PBE+D4 run on wurtzite cadmium sulphide (P63mc) finished: volume = 25 Å³ per atom; vs observed: volume = 25.12 Å³/atom (diffraction)
rigid-ion Morse (force field) run on ordered Ge0.5Si0.5O2 (P-421m) finished: volume = 9 Å³ per atom
r2SCAN meta-GGA run on RbFeCl3 (P63/mmc) finished: volume = 26 Å³ per atom
DFT (PBEsol) run on ScB4N5 (R3m) finished: volume = 7 Å³ per atom
r2SCAN meta-GGA run on ordered Nb0.5Ta0.5Ti3Si4 (Pmm2) finished: volume = 15 Å³ per atom
SevenNet-0 (machine-learned potential) run on MgZnO2 (Cm) finished: volume = 12 Å³ per atom
DFT (PBEsol) run on K10N3I (P-6m2) finished: volume = 36 Å³ per atom
MACE-MPA-0+D3(BJ) (machine-learned potential) run on ordered Hf0.25Ti0.75O2 (Cm), -0.5% biaxial strain in the (100) plane finished: volume = 13 Å³ per atom